Computed values

tetragonal CsLiMgS₂ (I4̄m2, No. 119) by MACE-MPA-0+D3(BJ) (machine-learned potential) → E_f -1.50 eV per atom
tetragonal CaMg₂H₆ (P4/mmm, No. 123) by PET-OMAD-S (machine-learned potential) → E_f -0.34 eV per atom
L21 TiNi₂Sn by optB88-vdW → E_f -0.44 eV per atom; vs observed: formation enthalpy -0.485 eV/atom (298 K, direct reaction calorimetry)
C15 LaRh₂ (Fd3̄m, No. 227) by r2SCAN → E_f -0.73 eV per atom
orthorhombic In₃AlP₂As₂ (Pmm2, No. 25) by PET-MAD-S 1.6 (machine-learned potential) → E_f -0.44 eV per atom
ZrAl2Si (Cmcm) by PET-MAD-S 1.6 (machine-learned potential) → E_f -0.41 eV per atom
rhombohedral Pb₃CdSe₃Te (R3m, No. 160) by r2SCAN+rVV10 → E_f -0.61 eV per atom
tetragonal Au₂AgZn (P4mm, No. 99) by r2SCAN → E_f -0.09 eV per atom
In5P4Sb (I-4m2) by PET-OMat-S (machine-learned potential) → E_f -0.18 eV per atom
InGa2AlSb4 (Pmm2) by PBEsol → E_f -0.10 eV per atom
tetragonal LaTi₂Ni (P4/mmm, No. 123) by BEEF-vdW → E_f 0.04 eV per atom
tetragonal BaZnAlSi₂ (I4̄m2, No. 119) by rev-vdW-DF2 → E_f -0.28 eV per atom
tetragonal Ti₃Ag₂Ga (P4/mmm, No. 123) by SG4 → E_f -0.17 eV per atom
orthorhombic CdHg₄S₂Se₃ (Imm2, No. 44) by mBEEF → E_f -0.28 eV per atom
Pb4ZnS4Se (R3m) by LDA → E_f -0.56 eV per atom
orthorhombic Al₂BiSbO₈ (Immm, No. 71) by r2SCAN → E_f -2.07 eV per atom
TiNbNi8Ga2 (P-1) by PBEsol → E_f -0.35 eV per atom
KScS2 (R-3m) by SCAN (remark: doubtful: it includes the strain energy of another functional's geometry) → E_f -2.09 eV per atom
Sr5CaAs4P2 (Amm2) by r2SCAN → E_f -1.28 eV per atom
tetragonal TaV₅Rh₂ (P4̄m2, No. 115) by r2SCAN → E_f -0.33 eV per atom
rhombohedral In₂Ga₃AsBi₄ (R3m, No. 160) by TPSS (remark: doubtful: it includes the strain energy of another functional's geometry) → E_f 0.03 eV per atom
orthorhombic Ta₂WMoC₄ (Amm2, No. 38) by PBEsol → E_f -0.24 eV per atom
YCuAg (Cmcm) by PET-OMat-S (machine-learned potential) → E_f -0.26 eV per atom
monoclinic NbWMoC₃ (Cm, No. 8) by WC (remark: doubtful: it includes the strain energy of another functional's geometry) → E_f -0.22 eV per atom
K2RuO2F (P-3m1) by r2SCAN → E_f -1.74 eV per atom
tetragonal HfZrMoRh (P4mm, No. 99) by TPSS → E_f -0.49 eV per atom
monoclinic BaP₃ (P2₁/c, No. 14) by LDA (remark: doubtful: it includes the strain energy of another functional's geometry) → E_f -0.71 eV per atom
tetragonal PbSn₄SeTe₄ (I4mm, No. 107) by N12 → E_f -0.28 eV per atom
rhombohedral Ta₂InC (R3m, No. 160) by RPA@r2SCAN → E_f -0.47 eV per atom
Ti2CuAs4 (P-4m2) by r2SCAN → E_f -0.53 eV per atom
tetragonal Hf₃CB₂ (I4/mmm, No. 139) by HSE06 (remark: doubtful: it includes the strain energy of another functional's geometry) → E_f -0.60 eV per atom
tetragonal Cd₂AgAlTe₄ (I4̄2m, No. 121) by PET-OMAD-S (machine-learned potential) → E_f -0.33 eV per atom